Simulation summary

We ran GGA-PBEsol on Mo4CP2 in P-62m and found that its mean atomic volume is 13.1 Å³ per atom.
We ran GGA-PBEsol on zinc-blende cadmium oxide (+1.5% biaxial strain parallel to (001), zero out-of-plane strain) and found that its total energy per atom referenced to zero strain is 4.343 meV per atom and its mean in-plane normal stress in the tension-positive convention is 3.000 GPa.
When WMoSe2Te2 in P3m1 is calculated with DFT-LDA, the calculated energy band gap is 0.49 eV.
We ran r²SCAN on IrCoNi2Si4 in Pm (biaxial ε_∥ = -1.5%, (001) plane) and found that its calculated energy band gap is 0.00 eV.
We ran RPBE on BaSrHf2O6 in P4/mmm (remark: doubtful) and found that its m_h* (harmonic average over directions) is 1.239 m_e.
When CdZnS2 in R3m is calculated with HSE06@PBE, the calculated energy band gap is 2.21 eV.
We ran GGA-PBEsol on Bi-IV in Cmce and found that its cell length a is 11.23 angstrom, its cell parameter along the b axis is 6.613 angstrom, its c lattice constant is 6.621 angstrom, its ρ_calc is 11.29 g/cm³, its nearest-neighbor distance averaged over all atoms is 3.306 angstrom and its shortest Bi–X distance (X any atom) is 3.250 angstrom. In the lab, Bi (Cmce) shows a = 4.53, c = 4.87 Å (film, 1 layer, 295 K, STM, on the paper's own axes). In the lab, Bi (phase not stated) shows a density of 9.8 g/cm³ (solid phase).
We ran PBE+D3 on Li16Sb2N8O in R-3 (external pressure of 3 GPa) and found that its m_h* (harmonic average over directions) is 0.853 m_e.
We ran DFT-LDA on GeSi2O6 in C222 and found that its distance from O to its farthest first-shell neighbor is 1.720 angstrom.
When W3Cr3Ga2 in Pmm2 is calculated with GGA-PBE, the formation energy per atom is 0.08 eV/atom.
We ran revTPSS on FePdCo2 in P4/mmm and found that its total magnetic moment per atom is 1.64 Bohr magnetons per atom.
When ZrCr2MoN4 in P3m1 is calculated with rSCAN (remark: not the ground state), the total magnetic moment per atom is 0.71 Bohr magnetons per atom.
We ran PET-MAD-S 1.6 (machine-learned potential) on NbW2Mo3 in C2/m (+1.6% biaxial strain parallel to (001), zero out-of-plane strain) and found that its total energy per atom referenced to zero strain is 11.16 meV per atom and its mean in-plane normal stress in the tension-positive convention is 6.796 GPa.
When SnZn3O4 in Imm2 is calculated with r²SCAN, the electron effective mass m* is 0.49 m_e.
When Ca3Mn2O5 in Immm is calculated with PBE+U, the maximum local spin moment is 4.040 μ_B.
When InGa4P5 in R3m is calculated with GGA-PBEsol, the m_h* (harmonic average over directions) is 0.248 m_e.
When tetragonal lead titanate (biaxial ε_∥ = +1.6%, (001) plane) is calculated with GGA-PBEsol, the cell length a is 3.937 angstrom, the c lattice constant is 4.048 angstrom, the ρ_calc is 8.022 g/cm³, the nearest-neighbor distance averaged over all atoms is 2.016 angstrom, the shortest Ti–neighbor distance in the first coordination shell is 1.787 angstrom and the distance from Ti to its farthest first-shell neighbor is 1.988 angstrom. When unstrained PbTiO3 (P4mm) is measured, a = 3.896 Å (perovskite cell, c/a 1.063) and the density is 7.9 g/cm³ (single crystal).
We ran GGA-PBEsol on C2Ge5Si5 in P3m1 (remark: doubtful: it includes the strain energy of another functional's geometry) and found that its formation energy per atom is 0.34 eV/atom.
When L10 FePd in P4/mmm is calculated with GGA-PBE (remark: without LO-TO splitting), the highest phonon wavenumber at q = 0 (without LO–TO splitting) is 234 cm⁻¹.
When sphalerite (zinc sulfide) is calculated with r²SCAN, the calculated energy band gap is 2.80 eV. When ZnS (F-43m) is measured, the band gap is 3.54 eV (β, 300 K).
When Na4Mg2CS2 in P4/mmm is calculated with GGA-PBE, the density of states within about 0.2 eV of the Fermi energy is 0.396 states/eV per atom, the single-crystal elastic constant C11 is 71.99 GPa, the single-crystal elastic constant C12 is 27.37 GPa, the single-crystal elastic constant C13 is 12.78 GPa, the single-crystal elastic constant C33 is 39.54 GPa and the single-crystal elastic constant C44 is 15.38 GPa.
When Cd4S2SeTe in Pm is calculated with GGA-PBEsol (remark: doubtful: the gap is so narrow that the bands may be inverted), the m_h* (harmonic average over directions) is 0.147 m_e.
We ran SevenNet-l3i5 (machine-learned potential) on PtNi3Ge2Si2 in P4mm (remark: without LO-TO splitting) and found that its highest phonon wavenumber at q = 0 (without LO–TO splitting) is 351 cm⁻¹.
When PtNiSi2 in Pmn21 (at 12 GPa) is calculated with GGA-PBE, the mean atomic volume is 13.1 Å³ per atom.